Within PBEsol, Ag3BiSe4 (I-42m, #121) (-1.2% (001) biaxial strain) is found to have a volume per atom of 27 Å³/atom.

Within rMS-RPBEl, Ca2Se3 (P-1, #2) is found to have a volume per atom of 28 Å³/atom.

Hf4SnS4Se6 (P3m1, #156) (under uniaxial strain of +3% in the [1-100] direction) was studied in rev-vdW-DF2, where its volume per atom equals 24 Å³/atom.

Within PET-OMAD-S (machine-learned potential), La2RhPt3Sn4 (P-4m2, #115) is found to have a volume per atom of 22 Å³/atom.

Within r2SCAN, MoRuCo (Amm2, #38) (+0.5% (001) biaxial strain) is found to have a volume per atom of 13 Å³/atom.

Experimentally, Ta (P-421m) has a volume of 18.41 Å³/atom (diffraction). tantalum (Cccm, #66) was studied in PBEsol, where its volume per atom equals 18 Å³/atom.

ordered Sn0.5Ge0.5Si2C2 (Cm, #8) was studied in PBEsol, where its volume per atom equals 13 Å³/atom.

Mg6ZnAl (P4/mmm, #123) was studied in PBEsol, where its volume per atom equals 20 Å³/atom.